AM05 predicts that ScAu (R-3m) has a density of states within about 0.4 eV of the Fermi level of 0.828 states/eV per atom.

GW (G0W0@PBE) predicts that Mg2Sb2Sr (P-3m1, #164) ((0001) biaxial strain, ε = +2%) has a computed band gap of 1.34 eV.

DFT (PBE) gives rhombohedral BaTiO3 (R3m) (+1.5% uniaxial strain along [0001]) an energy relative to the unstrained cell of 1.724 meV/atom and a uniaxial stress, positive in tension of 2.696 GPa.

GW (G0W0@LDA) predicts that 3C-SiC (F-43m) (-1% uniaxial strain along [001]) has a computed band gap of 2.13 eV. When unstrained SiC (cubic 3C zincblende, F-43m) is measured, the band gap is 2.4 eV.

DFT (PBEsol) predicts that AgRh3 (P4/mmm, #123) has a lowest optical phonon at the zone centre (negative if imaginary) of 105.1 cm⁻¹, a resistivity from phonons at 300 K (in the basal plane) of 6.574 μΩ cm, a resistivity from phonons at 300 K (along c) of 8.376 μΩ cm, an electron-phonon coupling constant λ of 0.250 and an electrons' mean free path at 300 K of 9.585 nm.

GW (G0W0@PBE) predicts that GeSi3 (P3m1, #156) ((0001) biaxial strain, ε = +1.6%) has a computed band gap of 0.81 eV.

DFT (PBEsol) predicts that zinc-blende CdTe ((001) biaxial strain, ε = +0.5%) has a density of 5.805 g/cm³, a mean distance to the nearest neighbour of 2.815 Å, a shortest distance from Te to its first shell of neighbours of 2.815 Å, a longest distance from Te to its first shell of neighbours of 2.815 Å and a strain normal to the (001) plane of -0.679 %. In experiments on unstrained CdTe (F-43m), the density is 5.851 g/cm³ (single crystal).

DFT (PBEsol) gives tetragonal C2Ca (at a pressure of 5 GPa) an elastic constant C11 of 133.0 GPa, an elastic constant C12 of 57.62 GPa, an elastic constant C13 of 20.33 GPa, an elastic constant C33 of 310.4 GPa and an elastic constant C44 of -2.38 GPa.